Computed values

Q: What does EAM (force field) give for hexagonal Al3Cu5 (P-6m2, no. 187)?
A: The cell volume per atom is 14.5 Å3/atom.

Q: What does DFT-PBEsol give for rhombohedral RbS2Y (R-3m, no. 166) (ε_biax = -2% in the (11-20) plane)?
A: The cell volume per atom is 25.8 Å3/atom.
In the lab, unstrained RbS2Y (R-3m) shows a volume of 26.95 Å³/atom (302 K, diffraction).

Task: estimate the MACE-MPA-0 (machine-learned potential) result for CaNiSi2O6 (C2/c) (-2% uniaxial strain along [001]).
Answer: cell volume per atom 11.2 Å3/atom
In the lab, unstrained CaNiSi2O6 (C2/c) shows a volume of 10.88 Å³/atom (diffraction).

Task: estimate the DFT-PBEsol result for monoclinic dicalcium silicate (P2_1/c, no. 14) (uniaxially strained by -3% along [100]).
Answer: cell volume per atom 13.3 Å3/atom
Experimentally, unstrained Ca2SiO4 (P21/c) has a volume of 12.37 Å³/atom (diffraction).

Q: What does MACE-MPA-0 (machine-learned potential) give for trigonal lanthanum titanium trioxide (P3m1, no. 156)?
A: The cell volume per atom is 13.6 Å3/atom.
In experiments on LaTiO3 (Pm-3m), the volume is 12.05 Å³/atom (diffraction).

Q: What does DFT-PBEsol give for monoclinic N4NbTa2Ti (P2/m, no. 10)?
A: The cell volume per atom is 10.2 Å3/atom.

Q: What does DFT-PBE give for monoclinic sodium hydrogen selenate (P2_1/c, no. 14) (uniaxially strained by +2.4% along [001])?
A: The cell volume per atom is 14.1 Å3/atom.
When unstrained NaHSeO4 (P21/c) is measured, the volume is 13.01 Å³/atom (diffraction).

Task: estimate the rigid-ion Morse (force field) result for orthorhombic O6Si2Ti (C222, no. 21) (ε_biax = -0.75% in the (001) plane).
Answer: cell volume per atom 15.4 Å3/atom